First-principles data

Within r²SCAN, a lithium dopant on a magnesium site in MgCdZn4O6 (Pm) (on 1 of 4 sublattice sites) is found to have a lattice constant a of 5.661 Å, a lattice constant b of 3.255 Å, a lattice constant c of 8.057 Å, a mean distance from the doped site to its 4 nearest neighbours of 2.011 Å and a change in volume per atom of -0.722 %.

Within r²SCAN, a tungsten dopant on a tantalum site in TiTaRuCo (Pmmm) (on 1 of 8 sublattice sites) is found to have a lattice constant a of 3.061 Å, a lattice constant b of 4.345 Å, a lattice constant c of 4.381 Å, a mean distance from the doped site to its 8 nearest neighbours of 2.654 Å and a change in volume per atom of -0.455 %.

A chlorine dopant on a sulfur site (site 1 of 6) in NaNbS6 (Cc) (on 1 of 24 sublattice sites) was studied in HSE06, where its lattice constant a equals 7.593 Å, its lattice constant b equals 12.99 Å, its lattice constant c equals 7.343 Å, its mean distance from the doped site to its nearest neighbour equals 2.596 Å and its change in volume per atom equals 1.702 %.

A gold dopant on a zinc site in Ag2ZnSiO4 (Pc) (on 1 of 4 sublattice sites) was studied in HSE06, where its lattice constant a equals 5.612 Å, its lattice constant b equals 5.556 Å, its lattice constant c equals 8.842 Å and its change in volume per atom equals 1.911 %.

Within r²SCAN, a selenium dopant on a copper site (site 1 of 3) in Cu3Mo2O9 (P-1) (on 1 of 6 sublattice sites) is found to have a lattice constant a of 7.500 Å, a lattice constant b of 7.701 Å, a lattice constant c of 8.209 Å, a mean distance from the doped site to its 4 nearest neighbours of 2.093 Å and a change in volume per atom of 3.512 %.

Within r²SCAN, Hg3SSeTe (Imm2) is found to have a lattice constant a of 4.409 Å, a lattice constant b of 4.409 Å and a lattice constant c of 18.66 Å.

InGeGaTe3 (P3m1) was studied in PBEsol, where its lattice constant a equals 4.254 Å, its lattice constant c equals 10.15 Å, its density equals 6.682 g/cm³, its mean distance to the nearest neighbour equals 2.963 Å and its shortest distance between two atoms equals 2.921 Å.

Be2Sn2P3As (C2) was studied in HSE06, where its lattice constant a equals 12.21 Å, its lattice constant b equals 5.444 Å and its lattice constant c equals 5.442 Å.

Within r²SCAN, a boron dopant on a zinc site (4-fold site) in Zn2HfO4 (Imma) (on 1 of 8 sublattice sites) is found to have a lattice constant a of 5.744 Å, a lattice constant b of 6.292 Å, a lattice constant c of 8.678 Å, a mean distance from the doped site to its 4 nearest neighbours of 1.548 Å and a change in volume per atom of -4.404 %.

Within r²SCAN, La3IrO7 (Cmcm) is found to have a lattice constant a of 11.25 Å, a lattice constant b of 7.449 Å and a lattice constant c of 7.616 Å. In the lab, La3IrO7 (Cmcm) shows a = 11.21, b = 7.498, c = 7.611 Å (single crystal, single-crystal X-ray diffraction, on the paper's own axes).

Within rVV10, an erbium dopant on a bismuth site (site 2 of 2) in GeBi4Te7 (P-3m1) (on 1 of 12 sublattice sites) is found to have a lattice constant a of 4.448 Å, a lattice constant c of 24.27 Å, a mean distance from the doped site to its 6 nearest neighbours of 3.137 Å and a change in volume per atom of -0.016 %.

A chlorine dopant on an oxygen site (6-fold site) in Ba2Lu2O5 (P4/mmm) (on 1 of 20 sublattice sites) was studied in r²SCAN, where its lattice constant a equals 4.330 Å, its lattice constant c equals 8.491 Å, its mean distance from the doped site to its 2 nearest neighbours equals 2.491 Å and its change in volume per atom equals 3.024 %.

A copper dopant on a zinc site (site 6 of 7) in CdZn7Te8 (Cm) (on 1 of 21 sublattice sites) was studied in r²SCAN, where its lattice constant a equals 7.531 Å, its lattice constant b equals 4.349 Å, its lattice constant c equals 28.61 Å, its mean distance from the doped site to its 4 nearest neighbours equals 2.585 Å and its change in volume per atom equals -0.638 %.

A (101)-oriented slab of Mg2Pt4Pd2B (~9 Å thick ({111} of the parent cubic lattice)) was studied in PBEsol, where its lattice constant a equals 5.630 Å, its lattice constant b equals 9.932 Å, its mean distance to the nearest neighbour equals 2.229 Å and its height between the outermost atoms equals 7.099 Å.

Within PBEsol, a (110)-oriented slab of LaAu2 (film thickness ~8 Å) is found to have a lattice constant a of 5.938 Å, a lattice constant b of 5.938 Å, a mean distance to the nearest neighbour of 2.845 Å and a height between the outermost atoms of 6.833 Å.

Within r²SCAN, Bi substituting for Zn (site 4 of 5) in 15R-ZnS (R3m) (1 in 15) is found to have a lattice constant a of 3.855 Å, a lattice constant c of 47.42 Å, a mean distance from the doped site to its 4 nearest neighbours of 2.778 Å and a change in volume per atom of 3.703 %.